Computed values

HSE06 run on Pt4SeS7, neutral S vacancy (site 3 of 3) in a sheet, 36-atom cell finished: theoretical maximum bandgap in the neighbourhood of the Fermi energy = 1.225 eV, theoretical energy gap between occupied and unoccupied states = 1.225 eV
HSE06@PBE run on GeSi5 (space group P-1), C substituting for Ge, 1 in 4 finished: theoretical maximum bandgap in the neighbourhood of the Fermi energy = 0.708 eV, theoretical energy gap between occupied and unoccupied states = 0.708 eV
HSE06@PBE run on ordered W₀.₂₅Mo₀.₇₅Te₂ (space group Pmm2) finished: theoretical maximum bandgap in the neighbourhood of the Fermi energy = 1.127 eV, theoretical energy gap between occupied and unoccupied states = 1.127 eV
HSE06 run on HfTiO4 (space group P21/m), P substituting for O (next to 1 Ti), 1 in 32 finished: theoretical maximum bandgap in the neighbourhood of the Fermi energy = 1.864 eV, theoretical energy gap between occupied and unoccupied states = 0.356 eV, total magnetization of the cell = 1 μB, max. atomic spin moment m_s = 0.407 μB; vs measured: HfTiO4 (orthorhombic, Pbcn): optical gap = 3.42 eV (nanostructure, nanocrystalline sputtered film, allowed indirect transition, optical transmission)
LAK run on ordered PbSe₀.₅Te₀.₅ (space group Pm) finished: theoretical maximum bandgap in the neighbourhood of the Fermi energy = 1.057 eV, theoretical energy gap between occupied and unoccupied states = 1.057 eV; vs measured: PbSe0.5Te0.5 (alloy, Fm-3m): band gap = 0.3 eV (300 K, optical gap)
PBEsol run on BaPbS₂ (space group R3̄m), As_S defect, substitution level 1/14 finished: theoretical maximum bandgap in the neighbourhood of the Fermi energy = 1.382 eV, theoretical energy gap between occupied and unoccupied states = 0.000 eV
rev-vdW-DF2 run on WSeTe (space group P6̄m2), As_Se defect, substitution level 1/8 (remark: doubtful) finished: theoretical maximum bandgap in the neighbourhood of the Fermi energy = 0.551 eV
PBEsol run on willemite-II Si₃N₄, V_Si⁰ defect, calculated in a cell of 28 atoms finished: theoretical maximum bandgap in the neighbourhood of the Fermi energy = 3.303 eV, theoretical energy gap between occupied and unoccupied states = 0.000 eV; vs measured: undoped Si3N4 (amorphous): band gap = 5.0 eV (approximate value)
HSE06 run on GeSiN₂O (space group Cm), Al_Si defect, 25% Al doping finished: theoretical maximum bandgap in the neighbourhood of the Fermi energy = 3.738 eV, theoretical energy gap between occupied and unoccupied states = 0.212 eV, total magnetization of the cell = 0.993 μB, max. atomic spin moment m_s = 0.298 μB
LDA run on ZnSiN₂ (space group R3m) finished: theoretical maximum bandgap in the neighbourhood of the Fermi energy = 0.958 eV, theoretical energy gap between occupied and unoccupied states = 0.958 eV
HSE06@PBE run on MgCd5Se5Te (space group Cm) finished: theoretical maximum bandgap in the neighbourhood of the Fermi energy = 1.473 eV, theoretical energy gap between occupied and unoccupied states = 1.473 eV
HSE06@PBE run on GeC₇ (space group P4̄3m), Si_Ge defect, substitution level 1/8 finished: theoretical maximum bandgap in the neighbourhood of the Fermi energy = 3.534 eV, theoretical energy gap between occupied and unoccupied states = 3.534 eV
HSE03 run on ordered Ge₁.₅Si₁.₅N₄ (space group P6̄) finished: theoretical maximum bandgap in the neighbourhood of the Fermi energy = 4.404 eV, theoretical energy gap between occupied and unoccupied states = 4.404 eV
revPBE+D3 run on 4H-SiC (space group P63mc), N substituting for C (site 1 of 2), 1 in 16 finished: theoretical maximum bandgap in the neighbourhood of the Fermi energy = 1.747 eV, theoretical energy gap between occupied and unoccupied states = 0.000 eV; vs measured: undoped SiC (4H, P63mc): band gap = 3.26 eV (indirect)
r²SCAN run on ordered Mg₀.₅Cd₀.₅S₀.₂₅Te₀.₇₅ (space group Pmm2) finished: theoretical maximum bandgap in the neighbourhood of the Fermi energy = 1.592 eV, theoretical energy gap between occupied and unoccupied states = 1.592 eV
r2SCAN0 run on ordered Ga₁.₅Al₀.₅O₃ (space group R3), V_O⁰ defect (site 1 of 2), calculated in a cell of 40 atoms finished: theoretical maximum bandgap in the neighbourhood of the Fermi energy = 4.876 eV, theoretical energy gap between occupied and unoccupied states = 4.876 eV; vs measured: Ga1.5Al0.5O3 (alloy, monoclinic beta, C2/m): band gap = 5.15 eV (film, XPS energy loss onset)
PBE0@PBE run on Li₃SbTe₄ (space group P4̄3m), Te_Sb⁰ defect, calculated in a cell of 32 atoms (remark: doubtful) finished: theoretical maximum bandgap in the neighbourhood of the Fermi energy = 1.194 eV
PBEsol+U run on monoclinic HfO₂ finished: theoretical maximum bandgap in the neighbourhood of the Fermi energy = 3.939 eV, theoretical energy gap between occupied and unoccupied states = 3.939 eV; vs measured: band gap = 5.7 eV (monoclinic)
HSE06 run on MgZn₅O₆ (space group R3) finished: theoretical maximum bandgap in the neighbourhood of the Fermi energy = 2.811 eV, theoretical energy gap between occupied and unoccupied states = 2.811 eV
LDA run on Ga₂AlPAs₂ (space group I4̄m2), P_Ga⁰ defect, calculated in a cell of 30 atoms finished: theoretical maximum bandgap in the neighbourhood of the Fermi energy = 0.485 eV, theoretical energy gap between occupied and unoccupied states = 0.345 eV
PBE0 run on ordered In₀.₂₅Ga₀.₇₅As (space group Amm2), Al_Ga defect (site 1 of 2), substitution level 1/12 finished: theoretical maximum bandgap in the neighbourhood of the Fermi energy = 1.485 eV, theoretical energy gap between occupied and unoccupied states = 1.485 eV; vs measured: In0.25Ga0.75As (alloy, F-43m): band gap = 1.18 eV (film, strained on GaAs, optical measurement)
PBEsol run on BiPO₅ (space group Cc) finished: theoretical maximum bandgap in the neighbourhood of the Fermi energy = 2.110 eV, theoretical energy gap between occupied and unoccupied states = 2.110 eV
PBE0@PBE run on ZrS₂, V_Zr⁰ defect in a sheet, calculated in a cell of 36 atoms finished: theoretical maximum bandgap in the neighbourhood of the Fermi energy = 2.997 eV, theoretical energy gap between occupied and unoccupied states = 2.997 eV
PBEsol run on ordered Sn₀.₇₅Si₀.₂₅O₂ (space group Cmmm) finished: theoretical maximum bandgap in the neighbourhood of the Fermi energy = 0.992 eV, theoretical energy gap between occupied and unoccupied states = 0.992 eV